First-principles data

Sr4SO3 [Pm-3m, cubic] by PET-OMAD-S+D3(BJ) (machine-learned potential) (remark: doubtful: the cell and its end members may not have kept one structure) → energy relative to the composition-weighted average of SrO and SrS in their Fm-3m forms 223.6 meV/atom
AlBP2 [P3m1, trigonal], under biaxial strain of +0.5% in the (11-20) plane by DFT-r2SCAN → calculated band gap 0.56 eV
HfPdSi [Pnma, orthorhombic] by PET-OMAD-S (machine-learned potential) → V/N 15.8 Å^3/atom; vs experimental value: volume = 16.05 Å³/atom (diffraction)
Tl3TaS4 [I-43m, cubic] by DFT-PBEsol → lowest Γ-point phonon frequency excluding acoustic modes (imaginary reported as negative) 28.48 cm-1
LaBi3 [Pm-3m, cubic] by PET-OMAD-S (machine-learned potential) → V/N 30.5 Å^3/atom
KNa3I4 [Pm-3m, cubic] by DFT-PBEsol → ρ_calc 3.583 g/cm³, mean nearest-neighbour distance 3.292 Å, a 6.584 Å, Na–neighbour distance averaged over the 6 closest atoms 3.292 Å, K–neighbour distance averaged over the 6 closest atoms 3.292 Å
fluorite-type SnO2 by DFT-PBEsol → lowest Γ-point phonon frequency excluding acoustic modes (imaginary reported as negative) 311.4 cm-1
BaCa3S4 [Pm-3m, cubic] by DFT-PBEsol → K0 56 GPa
HfZr2CN2 [P3m1, trigonal] by DFT-r2SCAN → phonon-limited in-plane resistivity ρab at 300 K 15.78 uOhm cm, phonon-limited resistivity along the c axis at 300 K 16.17 uOhm cm, λe-ph 0.652, electronic MFP λe (T = 300 K) 6.013 nm
vacancy-ordered double perovskite Cs2TeCl6 by r2SCAN+rVV10 → V/N 31.0 Å^3/atom; vs experimental value: volume = 31.69 Å³/atom (diffraction)
WMoCV [P3m1] by DFT-PBEsol → lowest Γ-point phonon frequency excluding acoustic modes (imaginary reported as negative) -75.74 cm-1
CaGaSiH [P3m1, trigonal], +3% biaxial (0001) strain at constant perpendicular cell length by DFT-r2SCAN → strain energy per atom 18.33 meV/atom, mean in-plane normal stress in the tension-positive convention 5.380 GPa
zinc-blende InP [F-43m, cubic], under biaxial strain of +1% in the (110) plane by Vashishta (force field) → V/N 25.6 Å^3/atom; vs experimental value: unstrained InP (F-43m): volume = 25.41 Å³/atom (diffraction)
bcc Ta, under biaxial strain of -0.5% in the (001) plane by DFT-PBE → DOS near EF (about ±0.2 eV) 1.347 states/eV per atom, average electron speed at the Fermi level 5.891 10⁵ m/s, direction-averaged Drude plasma frequency 8.761 eV, Drude ħω_p (ab-plane component) 8.810 eV, Drude plasma frequency for light polarized along c 8.662 eV, ρ × λ (directional average) 4.271 10⁻¹⁶ Ω m²; vs experimental value: unstrained Ta (Im-3m): plasma energy = 7.2 eV (295 K, Drude fit)
L12 NbRh3, lattice parameters set to HfRh3 values by DFT-r2SCAN → calculated band gap 0.00 eV
YSc3B8 [P6/mmm, hexagonal] by DFT-PBEsol → single-crystal elastic constant C33 370.5 GPa, single-crystal elastic constant C44 181.6 GPa, highest phonon frequency at q = 0 for the cell used in the calculation 776.2 cm-1, energy relative to the composition-weighted average of YB2 and ScB2 in their P6/mmm forms 23.14 meV/atom, Poisson's ratio (Voigt–Reuss–Hill average) 0.131, polycrystalline P-wave velocity 10.33 km s⁻¹